Simulation summary

| Formula | Symmetry | Theory | Remark | Result | expt. |
|---|---|---|---|---|---|
| ZnAuPd2 | P4/mmm | r2SCAN | - | bulk modulus 163 GPa | - |
| SrIr2S4 | Fd-3m | r2SCAN | - | formation energy -0.86 eV/atom | - |
| Sb2O3 | Pnma | PBE | - | volume 20.6 Å³/atom | Sb2O3 (Fd-3m): volume 17.17 Å³/atom (diffraction) |
| BeB2 | Cmcm | PBE | - | density 2.21 g/cm³; energy above competing phases -93 meV/atom; cohesive energy 5.51 eV/atom; states at Fermi level 0.08 per eV per atom | BeB2 (phase not stated): density 2.42 g/cm³ (theoretical density) |
| NiBe2O4 | R-3m | r2SCAN+rVV10 | - | density 3.91 g/cm³; energy above competing phases 96 meV/atom; cohesive energy 5.48 eV/atom | - |
| TaBiO4 | Cmc2_1 | DD-r2SCANH with spin-orbit coupling | - | excess of the least direct gap over the band gap by DD-r2SCANH 0.63 eV | - |
| Co5FeGe4 | Cm | PBE | - | largest atomic moment 2.09 μB; magnetisation 0.36 T; size of the spin polarisation at Fermi level 48 %; lead of parallel spins over the best other order 130 meV per magnetic atom | - |
| URbO3Cl | P2_1/m | r2SCAN+rVV10 | - | net magnetic moment 0.00 μB/atom | - |
| Cs2Hg6S7 | P42nm | HSE06 | - | calculated least direct gap 1.21 eV; calculated band gap with spin-orbit coupling 1.20 eV | band gap 1.61 eV, band gap 1.63 eV (tetragonal) |
| KUO3 | Pm-3m | HSE06 | - | calculated band gap 3.75 eV | - |
| IrNaF6 | R-3 | r2SCAN | the magnetic order is undecided | largest atomic moment 0.91 μB; magnetisation 0.20 T; lead of parallel spins over the best other order 0.0 meV per magnetic atom | - |
| Ba4NAt4Cl | I222 | HSE06 under pressure (with r2SCAN+rVV10's cells and pressures) | - | least direct HSE06 gap's slope with the logarithm of the volume 0.47 eV | - |
| rock-salt RbCl | Fm-3m | PBE | - | net magnetic moment 0.00 μB/atom | - |
| KHBPO5 | P1 | r2SCAN | - | density 2.66 g/cm³; energy above competing phases 10 meV/atom; cohesive energy 5.26 eV/atom | - |
| Zr2CSe MAX phase | P6_3/mmc | r2SCAN+rVV10 | - | formation energy -1.42 eV/atom | - |
| AlFeY2O6 | P2_1/c | r2SCAN+U | - | density 5.50 g/cm³ | - |